- ordered Ga0.25Al0.75N (P-4m2, No. 115), +1% (100) biaxial strain: r²SCAN calculated electronic band gap 3.72 eV [observed: Ga0.25Al0.75N (alloy, P63mc): band gap 5.2 eV (film, doped, 295 K, photoluminescence)]
- BaAgSb (I4_1md, No. 109): MS-PBEl calculated electronic band gap 0.19 eV
- GeAs2Te4 (R-3m, No. 166), +1.2% (0001) biaxial strain: HLE17 calculated electronic band gap 0.40 eV
- Si4C3Ge (Pmm2, No. 25), (001) in-plane biaxial strain of +2%, no out-of-plane cell relaxation: HSE06 calculated electronic band gap 0.00 eV
- BaHfSb2 (C2/m, No. 12): HSE06 calculated electronic band gap 0.00 eV
- L12 Ni3Sn (Pm-3m), +1.5% biaxial strain in the (001) plane: HSE12 calculated electronic band gap 0.00 eV [observed: unstrained Ni3Sn (P63/mmc): band gap 0 eV (metallic, no gap)]
- ordered Sn0.5Si0.5O2 (Pmn2_1, No. 31): DD-RSH-CAM calculated electronic band gap 5.70 eV
- HfAuCl6 (P-1, No. 2): MS0 calculated electronic band gap 0.00 eV